- TiCu$_{3}$LiTe$_{4}$ in P$\bar{4}$3m, biaxial ε$_{∥}$ = +3%, (111) plane: DFT-r2SCAN cell volume per atom 25.9 Å³/atom
- Pb4GeSn3 in Amm2, -2.4% biaxial strain in the (010) plane: DFT-PBEsol cell volume per atom 35.4 Å³/atom
- MgCu$_{2}$GeTe$_{4}$ in I$\bar{4}$2m: DFT-r2SCAN cell volume per atom 28.4 Å³/atom
- T′-La2CuO4 in I4/mmm: DFT-HSE06 cell volume per atom 14.3 Å³/atom [measured: La2CuO4 (Cmce): volume = 13.58 Å³/atom (diffraction)]
- Al$_{3}$YSc$_{2}$N$_{6}$ in P3m1: PET-MAD-S 1.6 (machine-learned potential) cell volume per atom 10.3 Å³/atom
- V$_{2}$MoTa$_{3}$C$_{6}$ in P4mm: OFR2 cell volume per atom 10.3 Å³/atom
- Pb$_{2}$CaBr$_{5}$Cl in Cm: rVV10 cell volume per atom 32.9 Å³/atom
- rhombohedral AlCl3 in R-3, at 6 GPa: rVV10 cell volume per atom 19.1 Å³/atom [measured: AlCl3 (C2/m) at ambient pressure: volume = 22.09 Å³/atom (diffraction)]
- Zn$_{3}$Au$_{2}$Y in P6/mmm: BLYP cell volume per atom 18.8 Å³/atom
- NbSiBi in P4/nmm: DFT-PBEsol cell volume per atom 19.1 Å³/atom
- CuNi$_{2}$Ru in P$\bar{6}$m2, -0.75% axial strain in the [1$\bar{1}$00] direction: DFT-PBEsol cell volume per atom 11.5 Å³/atom
- Ca$_{2}$SrRa$_{3}$Se$_{3}$Te$_{3}$ in Cm: PET-MAD-S 1.6 (machine-learned potential) cell volume per atom 37.0 Å³/atom
- C40 CrSi$_{2}$ in P6$_{2}$22, biaxial ε$_{∥}$ = -1.5%, (0001) plane: DFT-PBEsol cell volume per atom 11.3 Å³/atom [measured: unstrained CrSi2 (P6422): volume = 12.02 Å³/atom (diffraction)]
- K$_{2}$SBr$_{6}$ in Fm$\bar{3}$m: PET-MAD-S 1.6 (machine-learned potential) cell volume per atom 30.6 Å³/atom
- GaNi$_{2}$Pd in P4/mmm: DFT-r2SCAN cell volume per atom 12.4 Å³/atom
- Ca$_{3}$Ba$_{3}$SeS$_{5}$ in Cm: r2SCAN-L cell volume per atom 28.0 Å³/atom
- Sn2Cu in I4/mcm: DFT-PBEsol cell volume per atom 20.3 Å³/atom
- chalcopyrite CuInSe2 in I-42d, at 4 GPa: DFT-PBEsol cell volume per atom 22.8 Å³/atom [measured: CuInSe2 (I-42d) at ambient pressure: volume = 24.26 Å³/atom (diffraction)]
- CsMg4SbBi2 in P4/mmm: DFT-PBEsol cell volume per atom 32.2 Å³/atom
- AlZnLa in P$\bar{6}$m2: WC cell volume per atom 23.0 Å³/atom
- LiC$_{2}$N$_{2}$Br in C2/m: DFT-PBEsol cell volume per atom 16.1 Å³/atom
- Ga$_{2}$Y in Cmcm: BEEF-vdW cell volume per atom 21.9 Å³/atom [measured: Ga2Y (P6/mmm): volume = 21.10 Å³/atom (diffraction)]
- hexagonal HgO: PET-OMat-S+D3(BJ) (machine-learned potential) cell volume per atom 16.8 Å³/atom [measured: HgO (Imm2): volume = 16.13 Å³/atom (diffraction)]
- Al$_{3}$PAs$_{2}$ in I$\bar{4}$m2, at a pressure of 2 GPa: GFN1-xTB (tight binding) cell volume per atom 20.9 Å³/atom
- In3Ga2AsSb4 in R3m: PET-OMAD-S (machine-learned potential) cell volume per atom 30.9 Å³/atom
- ZnPd$_{2}$Ti in P4/mmm: PET-OMAD-S (machine-learned potential) cell volume per atom 14.6 Å³/atom
- HfNa$_{2}$SeO$_{6}$ in R$\bar{3}$: DFT-r2SCAN cell volume per atom 10.9 Å³/atom
- NiAl in Pmmn: MEAM (force field) cell volume per atom 12.3 Å³/atom [measured: NiAl (Pm-3m): volume = 11.96 Å³/atom (diffraction)]
- Cd$_{3}$Ir$_{2}$Fe in P4/mmm: DFT-PBEsol (remark: not the ground state) cell volume per atom 15.9 Å³/atom
- 2H-WSe$_{2}$, at a pressure of 1.5 GPa: rev-vdW-DF2 cell volume per atom 20.0 Å³/atom [measured: WSe2 (P63/mmc) at ambient pressure: volume = 20.15 Å³/atom (diffraction)]
- GeP in C2/m: PBEsol+D3(BJ) cell volume per atom 20.1 Å³/atom
- ZnCuTi$_{2}$ in Cmmm: PET-OMat-S (machine-learned potential) cell volume per atom 15.1 Å³/atom